Computed values

1. scandium zirconium nitride ScZr₂N₃ in P-3m1: HSE06 B0 253 GPa
2. SnGe6C in P3m1: LDA DOS near EF (about ±0.2 eV) 0.222 states/eV per atom
3. HfV₂S₄Se₂ in P-3m1, on the lattice of HfZr2S4Se2: rVV10 net spin moment 0.24 Bohr magnetons per atom
4. Pb₃SiGe₄ in Pmm2: PBEsol aggregate compressional wave velocity VP 3.283 km/s, polycrystalline transverse sound velocity 1.688 km/s, Debye temperature ΘD from the average sound velocity 184.1 K
5. intermetallic Sc₄HfCu in P4/mmm: r2SCAN density ρ 5.315 g/cm³, average nearest-neighbor distance 2.977 Å, a 3.192 Å, unit cell dimension c 12.94 Å, mean Cu-site bond distance (CN = 12) 2.917 Å
6. B11 AgTi: PBEsol product of resistivity and electron mean free path along the c direction 18.87 10⁻¹⁶ Ω m²
7. CaLaZnSbO₆ in Cm: SevenNet-0+D3(BJ) (machine-learned potential) wavenumber of the lowest-lying optical phonon at the Brillouin zone centre (negative if imaginary) 76.88 1/cm
8. Al₂NP in R3m: PET-OMat-S (machine-learned potential) (remark: doubtful: it includes the strain energy of another functional's geometry) ΔEf -0.69 eV/atom
9. Sr2CaRuSe6 in I4/m: SevenNet-0 (machine-learned potential) (remark: without LO-TO splitting) highest Γ-point phonon frequency 211 1/cm
10. strontium thorium bromide SrThBr₆ in R-3, +2% biaxial strain in the (0001) plane: PET-OMat-S+D3(BJ) (machine-learned potential) cell volume per atom 37.0 Å^3/atom
11. titanium vanadium carbide TiV₃C₂ in P3m1: SevenNet-0 (machine-learned potential) B0 163 GPa
12. aluminum tin telluride Al₂SnTe in I-42d: DSH calculated lowest direct bandgap 1.770 eV
13. HfPt5Al4 in P4/mmm: SevenNet-0 (machine-learned potential) wavenumber of the lowest-lying optical phonon at the Brillouin zone centre (negative if imaginary) 16.78 1/cm
14. magnesium cadmium zinc telluride MgCdZn₂Te₄ in R3m: PBEsol (remark: doubtful) static relative permittivity 10.8
15. Ba3As6N8O6 in P-3: LDA (remark: doubtful: it includes the strain energy of another functional's geometry) ΔEf -1.08 eV/atom
16. Ag₂GeTe₃ in Imm2: HSE06 calculated E_gap 0.00 eV [lab value: Ag2GeTe3 (phase not stated): band gap = 0.25 eV (electrical)]
17. potassium gallium yttrium oxide K₂GaYO₄ in P2/m: r²SCAN+rVV10 (remark: doubtful) hole effective mass mh* harmonically averaged over directions 1.102 mₑ
18. Rh₄Bi₄Se₃S in R3, -0.8% uniaxial strain along [11-20]: r2SCAN energy relative to the unstrained structure 0.619 meV atom⁻¹, uniaxial stress (+ tensile, − compressive) -1.208 GPa
19. Cs₂K₂OIBr in I4mm: r²SCAN+D3(BJ)-ATM static relative permittivity 6.5
20. cesium tin mercury bromide Cs₂SnHgBr₆ in R-3: LDA ΔEf -1.44 eV/atom
21. CdMgSSe in R3m: HSE06 calculated lowest direct bandgap 2.199 eV
22. zinc blende ZnS in F-43m: PBEsol cell volume per atom 19.2 Å^3/atom [lab value: volume = 19.78 Å³/atom (diffraction)]
23. InGaN2 in R3m: rev-vdW-DF2 (remark: doubtful: it includes the strain energy of another functional's geometry) ΔEf -0.22 eV/atom
24. intermetallic Zr₃MoRu₂ in P4/mmm: rMS-RPBEl DOS near EF (about ±0.2 eV) 0.679 states/eV per atom